DFT results

When orthorhombic BaZrNi8Sn2 (Cmmm) (uniaxially strained by -0.75% along [100]) is calculated with PBEsol, the mean density of states in a window of roughly ±0.4 eV centred on EF is 0.954 states/eV per atom.

When monoclinic VSn3S8 (P2/m) (uniaxial strain ∥ [010]: -2.4%, transverse dimensions constant) is calculated with r2SCAN, the mean density of states in a window of roughly ±0.4 eV centred on EF is 0.255 states/eV per atom, the spin polarization ratio near the Fermi energy is 65.73 % and the largest atomic spin magnetic moment is 1.123 Bohr magnetons.

When Ta2MoC3 (C2/m) (+1.5% uniaxial strain along [001]) is calculated with PBEsol, the mean density of states in a window of roughly ±0.4 eV centred on EF is 0.401 states/eV per atom, the E_strained − E_unstrained is 3.577 meV atom⁻¹ and the σ (uniaxial, tension positive) is 7.095 GPa.

When orthorhombic FeCoNi2B4 (Pmm2) (Pmm2-type order, 60% pairs of dissimilar atoms) is calculated with PBE, the mean density of states in a window of roughly ±0.4 eV centred on EF is 0.452 states/eV per atom, the spin polarization ratio near the Fermi energy is -5.12 % and the largest atomic spin magnetic moment is 1.253 Bohr magnetons.

When Ti4Co7Ge6 (Im-3m) (at 6 GPa) is calculated with LDA, the mean density of states in a window of roughly ±0.4 eV centred on EF is 0.644 states/eV per atom.

When hexagonal ZrFe6Ge6 (P6/mmm) ([1-100]–[11-20] shear strain: +4.5%) is calculated with PBE, the mean density of states in a window of roughly ±0.4 eV centred on EF is 0.859 states/eV per atom, the spin polarization ratio near the Fermi energy is -22.51 %, the largest atomic spin magnetic moment is 1.946 Bohr magnetons, the E_strained − E_unstrained is 5.580 meV atom⁻¹ and the τ_shear is 2.985 GPa. As measured, unstrained ZrFe6Ge6 (P6/mmm) has an ordered moment of 1.96 μB (for Fe, 2 K, powder neutron diffraction).

When orthorhombic NbW3S8 (Pmm2) (+1% biaxial strain in (010), no Poisson relaxation) is calculated with PBE+D3(BJ) (remark: doubtful), the mean density of states in a window of roughly ±0.4 eV centred on EF is 0.228 states/eV per atom.

When orthorhombic Ti2NbVS8 (Pmmm) is calculated with PBE, the mean density of states in a window of roughly ±0.4 eV centred on EF is 0.473 states/eV per atom, the spin polarization ratio near the Fermi energy is 32.05 % and the largest atomic spin magnetic moment is 0.973 Bohr magnetons.